cubic cadmium fluoride | RPBE | longitudinal speed of sound: 4.30 km/s | transverse speed of sound: 1.90 km/s | Debye temperature: 247 K; vs observed: longitudinal speed of sound 4.829 km/s (fluorite, 295 K, Hill average of single-crystal constants, ultrasonic pulse), transverse speed of sound 2.274 km/s (fluorite, 295 K, Hill average of single-crystal constants, ultrasonic pulse), Debye temperature 328 K
yttrium iron garnet (YIG) | revPBE | longitudinal speed of sound: 6.63 km/s | transverse speed of sound: 3.55 km/s | Debye temperature: 512 K; vs observed: longitudinal speed of sound 7.29 km/s (garnet), transverse speed of sound 3.886 km/s (garnet, cubic, 293 K, Hill average of single-crystal constants, ultrasonic pulse), Debye temperature 600 K
osmium (P63/mmc) | vdW-DF2 | longitudinal speed of sound: 5.41 km/s | transverse speed of sound: 3.19 km/s | Debye temperature: 424 K; vs observed: longitudinal speed of sound 5750 m/s, or 5.75 km/s (polycrystal, 293 K), transverse speed of sound 3340 m/s, or 3.34 km/s (hcp), Debye temperature 467 K (compiled low-temperature limit)
cubic Laves phase HfZn2 | MS2 | longitudinal speed of sound: 4.48 km/s | transverse speed of sound: 2.49 km/s | Debye temperature: 330 K; vs observed: Debye temperature 289 K (calorimetric, low-temperature thermal measurement)
LaAu2Ge2 (I4/mmm) | PBE+D3 | longitudinal speed of sound: 3.72 km/s | transverse speed of sound: 1.88 km/s | Debye temperature: 228 K
rock-salt rubidium bromide | optB86b-vdW | longitudinal speed of sound: 2.68 km/s | transverse speed of sound: 1.45 km/s | Debye temperature: 130 K; vs observed: longitudinal speed of sound 2.59 km/s (at 298 K), transverse speed of sound 1.403 km/s (isotropic speed), Debye temperature 129 K (from elastic constants)
LuCo3B2 (P6/mmm) | r²SCAN+D4 | longitudinal speed of sound: 6.52 km/s | transverse speed of sound: 3.85 km/s | Debye temperature: 583 K; vs observed: Debye temperature 476 K (calorimetric, specific heat)
tetragonal γ-lithium aluminate | rVV10 | longitudinal speed of sound: 8.03 km/s | transverse speed of sound: 4.49 km/s | Debye temperature: 673 K; vs observed: LiAlO2 (phase not stated): Debye temperature 676 K (calorimetric, low-temperature heat capacity)